DFT results

wurtzite ZnS (P63mc), Te substituting for S, 5.56% Te; DFT-HSE06; calculated widest band gap in the vicinity of the Fermi level: 3.046 eV; calculated ε(lowest unoccupied) − ε(highest occupied): 3.046 eV [expt.: undoped ZnS (2H, P63mc): band gap = 3.91 eV (2 K, gap at Gamma)]
Bi2InSe4I (C2/m), neutral In-on-Bi antisite, 24-atom cell; WC; calculated widest band gap in the vicinity of the Fermi level: 0.823 eV; calculated ε(lowest unoccupied) − ε(highest occupied): 0.823 eV
baddeleyite-type TaNO; DD-PBE0; calculated widest band gap in the vicinity of the Fermi level: 2.957 eV; calculated ε(lowest unoccupied) − ε(highest occupied): 2.957 eV [expt.: band gap = 2.5 eV (approximate value)]
rhombohedral RhCdF6 (R-3), V_{Cd} (q = 0) defect, 32-atom cell; DFT-HSE06; calculated widest band gap in the vicinity of the Fermi level: 1.468 eV; calculated ε(lowest unoccupied) − ε(highest occupied): 0.049 eV; total magnetic moment per cell: 6 Bohr magnetons; highest spin moment of any atom: 0.967 Bohr magnetons
rhombohedral La2GeI2 (R-3m); DFT-HSE06; calculated widest band gap in the vicinity of the Fermi level: 0.710 eV; calculated ε(lowest unoccupied) − ε(highest occupied): 0.710 eV
ZrGeO4 (I41/a), Ca substituting for Zr, 1 in 4; DFT-HSE06; calculated widest band gap in the vicinity of the Fermi level: 4.626 eV; calculated ε(lowest unoccupied) − ε(highest occupied): 0.000 eV; total magnetic moment per cell: 2 Bohr magnetons; highest spin moment of any atom: 0.301 Bohr magnetons
ilmenite TiNiO3, Al_{Ti} defect, 1 in 8; DFT-HSE06 (remark: not the ground state); calculated widest band gap in the vicinity of the Fermi level: 3.481 eV; calculated ε(lowest unoccupied) − ε(highest occupied): 0.077 eV; total magnetic moment per cell: 15 Bohr magnetons; highest spin moment of any atom: 1.728 Bohr magnetons
rhombohedral Bi2Sr3S4Te2 (R-3m); ωB97X; calculated widest band gap in the vicinity of the Fermi level: 5.597 eV; calculated ε(lowest unoccupied) − ε(highest occupied): 5.597 eV
tetragonal In2AgNaTe4 (I-42m); DFT-PBEsol; calculated widest band gap in the vicinity of the Fermi level: 0.234 eV; calculated ε(lowest unoccupied) − ε(highest occupied): 0.234 eV
pyrite-type MgO2, Ru_{Mg} defect, 1 in 8; PBE0; calculated widest band gap in the vicinity of the Fermi level: 3.186 eV; calculated ε(lowest unoccupied) − ε(highest occupied): 3.186 eV; total magnetic moment per cell: 2 Bohr magnetons; highest spin moment of any atom: 0.905 Bohr magnetons [expt.: MgO2 (Pa-3): optical gap = 4.41 eV (nanostructure, UV-Vis absorption)]
ilmenite NbLiO3; M05-2X; calculated widest band gap in the vicinity of the Fermi level: 8.858 eV; calculated ε(lowest unoccupied) − ε(highest occupied): 8.858 eV [expt.: NbLiO3 (ferroelectric, congruent, R3c): optical gap = 3.94 eV (UV-VIS absorption)]
tetragonal ZnAg2Cl4 (I-4), Se_{Cl} defect, 5% Se; DFT-r2SCAN; calculated widest band gap in the vicinity of the Fermi level: 1.802 eV; calculated ε(lowest unoccupied) − ε(highest occupied): 0.741 eV
orthorhombic Li5NBr2 (Immm), Cl_{Br} defect, 1 in 8; GW (G0W0@r2SCAN); calculated widest band gap in the vicinity of the Fermi level: 3.847 eV; calculated ε(lowest unoccupied) − ε(highest occupied): 3.847 eV
monoclinic Sn2Pb5Se2Te5 (Cm), Sb_{Pb} defect (site 5 of 5), 1 in 15; HLE17; calculated widest band gap in the vicinity of the Fermi level: 0.895 eV; calculated ε(lowest unoccupied) − ε(highest occupied): 0.000 eV
orthorhombic CoAuNa4O5 (Cmcm), V_{Au} (q = 0) defect, 44-atom cell; DFT-HSE06 (remark: doubtful); calculated widest band gap in the vicinity of the Fermi level: 0.908 eV
monoclinic AgLaGeTe3 (P2_1/m), V_{Te} (q = 0) defect (next to 1 Ag, 2 Ge and 3 La), 24-atom cell; DD-RSH-CAM; calculated widest band gap in the vicinity of the Fermi level: 1.072 eV; calculated ε(lowest unoccupied) − ε(highest occupied): 1.072 eV
Ag2ZnI4 (Pmn21), Bi substituting for Zn, 1 in 4; r2SCANh; calculated widest band gap in the vicinity of the Fermi level: 1.571 eV; calculated ε(lowest unoccupied) − ε(highest occupied): 1.571 eV; total magnetic moment per cell: 1 Bohr magnetons; highest spin moment of any atom: 0.399 Bohr magnetons
monoclinic ordered HfGe1.5Si0.5N4 (Cm); DFT-r2SCAN; calculated widest band gap in the vicinity of the Fermi level: 1.606 eV; calculated ε(lowest unoccupied) − ε(highest occupied): 1.606 eV
beta-Si3N4, Be_{Si} defect, 1 in 18; DFT-HSE06; calculated widest band gap in the vicinity of the Fermi level: 4.340 eV; total magnetic moment per cell: 2 Bohr magnetons; highest spin moment of any atom: 0.503 Bohr magnetons [expt.: undoped Si3N4 (amorphous): band gap = 5.0 eV (stoichiometric)]
triclinic Hg2Cd4Mg2AsTe7 (P1), middle pair; DFT-HSE06; calculated widest band gap in the vicinity of the Fermi level: 1.365 eV; calculated ε(lowest unoccupied) − ε(highest occupied): 0.000 eV
rhombohedral Cd7S3SeTe3 (R3m), V_{Te} (q = 0) defect (site 1 of 3), 42-atom cell; HSE12; calculated widest band gap in the vicinity of the Fermi level: 0.812 eV; calculated ε(lowest unoccupied) − ε(highest occupied): 0.812 eV
tetragonal Si5C3 (I-42m), V_{Si} (q = 0) defect (3-fold site), 40-atom cell; DFT-HSE06 (remark: doubtful: a label or description may not fit the structure that was computed); calculated widest band gap in the vicinity of the Fermi level: 0.712 eV; calculated ε(lowest unoccupied) − ε(highest occupied): 0.435 eV
Mg4STe3 (Pmm2), neutral S vacancy, 32-atom cell; DFT-PBEsol; calculated widest band gap in the vicinity of the Fermi level: 1.488 eV; calculated ε(lowest unoccupied) − ε(highest occupied): 1.488 eV
monoclinic Al4Ga2P5Se (Cm), far pair; DFT-HSE06; calculated widest band gap in the vicinity of the Fermi level: 1.894 eV; calculated ε(lowest unoccupied) − ε(highest occupied): 0.000 eV
2H-AlAgO2, As_{Al} defect, 25% As; DFT-HSE06; calculated widest band gap in the vicinity of the Fermi level: 1.706 eV; calculated ε(lowest unoccupied) − ε(highest occupied): 1.706 eV [expt.: undoped AlAgO2 (β, cristobalite type): band gap = 2.83 eV]
cubic FeNaFr2Cl6 (Fm-3m); SCAN0; calculated widest band gap in the vicinity of the Fermi level: 4.165 eV; calculated ε(lowest unoccupied) − ε(highest occupied): 4.165 eV; highest spin moment of any atom: 4.199 Bohr magnetons
tetragonal Al2CO (P-4m2), Si_{C} defect, 1 in 8; r2SCAN+D3(BJ)-ATM; calculated widest band gap in the vicinity of the Fermi level: 0.575 eV; calculated ε(lowest unoccupied) − ε(highest occupied): 0.575 eV
trigonal ordered AlP0.5As0.5 (P3m1), V_{P} (q = 0) defect (site 2 of 4), 64-atom cell; TPSSh (remark: doubtful); calculated widest band gap in the vicinity of the Fermi level: 0.512 eV; total magnetic moment per cell: 0.500 Bohr magnetons; highest spin moment of any atom: 0.045 Bohr magnetons
monoclinic SnCoLi2S4 (Pc), Sn_{Li} (q = 0) defect (site 1 of 2), 32-atom cell; r2SCAN0; calculated widest band gap in the vicinity of the Fermi level: 2.198 eV; calculated ε(lowest unoccupied) − ε(highest occupied): 2.198 eV; total magnetic moment per cell: 11 Bohr magnetons; highest spin moment of any atom: 2.643 Bohr magnetons [expt.: undoped SnCoLi2S4 (monoclinic, Pc): band gap = 2.42 eV]
alpha-GaAgO2, Sb_{Ga} defect, 1 in 7; DD-r2SCANH; calculated widest band gap in the vicinity of the Fermi level: 1.036 eV; calculated ε(lowest unoccupied) − ε(highest occupied): 0.000 eV [expt.: undoped GaAgO2 (R-3m): optical gap = 2.4 eV (powder, optical onset)]
ScIn4GaN6 (P3), neutral Ga-on-In antisite (site 1 of 2), 36-atom cell; DFT-HSE06; calculated widest band gap in the vicinity of the Fermi level: 1.930 eV; calculated ε(lowest unoccupied) − ε(highest occupied): 1.930 eV
Sc2Ge2Se5 (Cm), neutral Sc vacancy (site 1 of 2), 36-atom cell; DFT-r2SCAN; calculated widest band gap in the vicinity of the Fermi level: 0.871 eV; calculated ε(lowest unoccupied) − ε(highest occupied): 0.000 eV